Simulation summary

Formula & Space group & Theory & Remark & Electronic part of the thermal conductivity at 300 K derived from the electrical resistivity via the W–F law [W/m-K] & Pugh's ductility index (B/G) & Longitudinal sound velocity [km/s] & Transverse sound velocity [km/s] & Debye-averaged speed of sound [km/s] & Debye temperature [K] & Minimum lattice thermal conductivity κ$_{min}$ [W/m-K] & measured \\
\hline
NSi$_3$Zr$_5$ & P6$_3$/mcm & r²SCAN & metallic, and in good metals electrons carry most of the heat & 10 & 1.45 & 7.08 & 4.24 & 4.70 & 544 & 1.3 & - \\
NV$_2$Zn & P6$_3$/mmc & r²SCAN & metallic, and in good metals electrons carry most of the heat & 19 & 1.45 & 7.09 & 4.25 & 4.70 & 618 & 1.7 & - \\
Ga$_7$Ni$_2$Y$_3$ & Cmmm & r²SCAN & metallic, and in good metals electrons carry most of the heat & 23 & 1.69 & 5.05 & 2.90 & 3.22 & 365 & 0.87 & - \\
4H-silver & - & r²SCAN & metallic, and in good metals electrons carry most of the heat & 380 & 3.83 & 3.67 & 1.61 & 1.82 & 210 & 0.57 & Ag (Fm-3m): longitudinal speed of sound = 3.6 km/s (approximate), transverse speed of sound = 1.61 km/s (polycrystal, 295 K), mean speed of sound = 1.817 km/s (Debye average of CRC Handbook measured speeds); Ag (phase not stated): Debye temperature = 225 K (low temperature limit) \\